Compound & Symmetry & System & Method & Remark & Result & experiment \\
\hline
ZrHfSr2O6 & I4/m & - & DFT-LDA & - & theoretical smallest direct gap 3.896 eV & - \\
PbGe3S4 & Pm & - & r²SCAN+rVV10 & - & average volume per atom 22.1 Å^3/atom & - \\
GaP & - & - & r²SCAN+D4 & - & average volume per atom 20.0 Å^3/atom & volume = 20.24 Å³/atom (diffraction) \\
Al5P3Sb2 & R3m & - & GGA-PBEsol & - & theoretical smallest direct gap 0.378 eV & - \\
ZrS2 & Pca2_1 & - & GFN1-xTB (tight binding) & - & mh* (harmonic average over directions) 0.796 mₑ & - \\
BiNbLi2O6 & R3 & R3 chemical order, 46% hetero-pairs & GGA-PBE & - & average volume per atom 12.4 Å^3/atom & - \\
MoZnBa2O6 & Fm-3m & - & r²SCAN & - & average volume per atom 13.4 Å^3/atom & - \\
LiS2O2Cl & Imm2 & - & PBE+D3(BJ) & - & average volume per atom 20.7 Å^3/atom & - \\
TiHf2O6 & Immm & keeping the Hf2ZrO6 lattice & SevenNet-0 (machine-learned potential) & without LO-TO splitting & top zone-centre optical mode 617 cm^-1 & - \\
ZrFe2PbO6 & R3 & - & GGA-PBE & doubtful & mh* (harmonic average over directions) 1.713 mₑ & - \\
ScInN2 & I-42d & - & PET-OMAD-S (machine-learned potential) & - & polycrystalline shear modulus in the Voigt-Reuss-Hill approximation 42.69 GPa; Hill-averaged Young's modulus 115.9 GPa; second-order elastic constant C11 171.2 GPa; second-order elastic constant C12 116.1 GPa; second-order elastic constant C13 119.8 GPa; second-order elastic constant C33 170.2 GPa & - \\
CdMnSeTe & R3m & spins alternating (10-11) planes & GGA-PBE & - & maximum local spin moment 4.673 μB & - \\
KBiO2 & P4mm & - & GGA-PBEsol & - & average volume per atom 17.5 Å^3/atom & KBiO2 (C2/c): volume = 18.92 Å³/atom (diffraction) \\
InIr3 & Pm-3m & - & r²SCAN & - & N(E) within ~0.2 eV of EF 0.983 states/eV per atom & - \\
wurtzite InP & P63mc & -3% biaxial strain in the (11-20) plane & GW (G0W0@PBE) & - & theoretical smallest direct gap 1.402 eV & InP (P63mc): band gap = 1.42 eV (nanostructure, 300 K, photoluminescence) \\
PtSi & P63/mmc & at 12 GPa & PET-MAD-S 1.6 (machine-learned potential) & - & enthalpy difference with respect to the Pnma structure 105.9 meV/atom & - \\